## C1 O1 Ta2 in P4/mmm, tetragonal
DFT-HSE06 results
formation energy: -0.84 eV/atom

## VWSe3Te in P3m1, on the lattice of NbWSe3Te
r²SCAN+D3(BJ) results
largest spin moment on one atom: 1.106 μB

## SnPbGe3Si3 in Pm, -2% biaxial strain in the (001) plane
DFT-r2SCAN results
volume: 24.2 Å³/atom

## B1 Ga4 Sb5 in Imm2, orthorhombic
DFT-r2SCAN results
computed smallest direct gap: 0.287 eV

## Ni1 Rh2 in I4/mmm, tetragonal, at the lattice parameters of IrRh$_2$
DFT-PBEsol results
density of states within about 0.2 eV of the Fermi level: 1.883 states/eV per atom
mean Fermi velocity: 2.996 10⁵ m/s
spin polarisation near the Fermi level: -5.36 %
largest spin moment on one atom: 0.541 μB
Drude plasma energy (mean over directions): 6.598 eV
Drude plasma energy (in the basal plane): 6.716 eV

## Cl6 Cs2 Zr1 in P-3m1, trigonal
vdW-DF-cx results
volume: 30.0 Å³/atom
experimental value: Cl6 Cs2 Zr1 (Fm-3m): volume 31.31 Å³/atom (diffraction)

## alpha-Ti in P6$_3$/mmc, hexagonal
DFT-r2SCAN results
remark: without LO-TO splitting
highest zone-center phonon frequency: 171 cm-1

## Ca1 Ru1 Sc2 in P4/mmm, tetragonal
DFT-HSE06 results
lowest optical phonon at the zone centre (negative if imaginary): 83.83 cm⁻¹